DFT results

| formula | space group | system | expt. | functional | result |
|---|---|---|---|---|---|
| GeSnS3Te | P3m1, trigonal | - | - | rVV10 | E_form -0.20 eV per atom |
| solid hydrogen peroxide (HO) | - | biaxial ε∥ = +0.8%, (110) plane | unstrained HO (P41212): a = 4.016, c = 7.855 Å (single crystal, 110 K, X-ray diffraction); unstrained HO (solid, P41212): density 1.6436 g/cm³ (273 K) | HSE06+D3 | a 4.035 Å; length of lattice vector c 7.684 Å; ρ 1.806 g/cm^3; average distance from each atom to its closest neighbor 0.992 Å; shortest bond length from H to its first coordination sphere 0.992 Å; first-shell H bond distance (max.) 0.992 Å |
| SrGaPO | P3m1, trigonal | - | - | PBEsol | low-frequency dielectric constant 13.0 |
| CdGeP2 | P-4m2, tetragonal | in the unit cell of ZnGeP2 | - | r²SCAN | average distance from each atom to its closest neighbor 2.313 Å; average distance from the Cd site to its 4 nearest neighbors 2.411 Å |
| Pt2Mo-type VNi2 | Immm, orthorhombic | (010) plane strained biaxially by +1.6%, remaining dimensions unchanged | - | PBEsol | min. optical phonon freq. at Γ (imag. as negative) 185.0 cm^-1 |
| MgCN2 | R-3m, rhombohedral | - | - | r²SCAN | low-frequency dielectric constant 8.1 |
| TaNi5 | P-62m | - | - | BEEF-vdW | volume 12.0 Å^3/atom |
| YLuTaAsO8 | I-4m2 | - | - | LDA+U | harmonic average of the effective mass of holes over crystal directions 5.080 m_0 |
| Nb3Co | Fm-3m | - | - | HSE06 | single-crystal elastic constant C44 63.47 GPa; Poisson's ratio from the Hill-averaged bulk and shear moduli 0.313; longitudinal wave velocity of the polycrystalline aggregate 5.853 km/s; aggregate shear-wave velocity VS 3.053 km/s; θD from the mean sound velocity 406.0 K |
| RbTaF6 | Fm-3m, cubic | -1% [001] uniaxial strain | - | r²SCAN | ⟨ε∞⟩ 1.663; polarization-averaged long-wavelength refractive index 1.290; double refraction (ne − no) 0.001 |
| TiFeCoSi | F-43m, cubic | biaxial ε∥ = +1.5%, (001) plane | - | PBEsol | density of states N(E) averaged over approximately EF ± 0.2 eV 0.495 states/eV per atom; avg. Fermi velocity vF 2.161 10⁵ m/s; electron spin polarization in an energy window around EF 92.90 %; maximum local spin moment 0.592 Bohr magnetons; energy difference ΔE with respect to the unstrained lattice 4.601 meV per atom; average in-plane stress (σxx + σyy)/2 (tensile > 0) 4.236 GPa |
| In6N2PAs3 | P3m1, trigonal | - | - | PBEsol | B0 69 GPa |
| CuIn2AsSe2 | I-4m2, tetragonal | - | - | HSE06 | calculated band-gap energy 0.52 eV |
| Ti2Pd | Fmmm, orthorhombic | - | Ti2Pd (I4/mmm): volume 16.00 Å³/atom (diffraction) | PET-OMat-S (machine-learned potential) | volume 16.2 Å^3/atom |
| γ′-Co4N | - | -2% [111] uniaxial strain | - | PBEsol | calculated band-gap energy 0.00 eV |
| ZrAuIn | P63mc, hexagonal | - | - | r²SCAN | density of states N(E) averaged over approximately EF ± 0.2 eV 0.262 states/eV per atom; energy difference ΔE with respect to the F-43m phase 76.27 meV per atom |